BiPtS3 [P4/nmm] was studied in r²SCAN+rVV10, where its average volume per atom equals 19.4 Å³/atom.
Co6Pd3C [P63/mmc] was studied in DFT (r2SCAN), where its average volume per atom equals 12.2 Å³/atom.
Within r²SCAN+rVV10, CoRhZrTe6 [Cm] is found to have an average volume per atom of 26.1 Å³/atom.
BaZrNbSe5 [C2/m] was studied in DFT (r2SCAN), where its average volume per atom equals 27.2 Å³/atom.
Within DFT (r2SCAN), BaZnSbTe4 [Pnnm] is found to have an average volume per atom of 38.7 Å³/atom.
FeGa2 [P4/mmm] was studied in DFT (r2SCAN), where its average volume per atom equals 14.7 Å³/atom.
Measurements on CaMoO4 (I41/a) find a volume of 12.99 Å³/atom (298 K, diffraction). Within DFT (r2SCAN), powellite (CaMoO4) is found to have an average volume per atom of 12.9 Å³/atom.
Ba4Mn2Hf2O11 [P42/mmc] was studied in DFT (r2SCAN), where its average volume per atom equals 14.4 Å³/atom.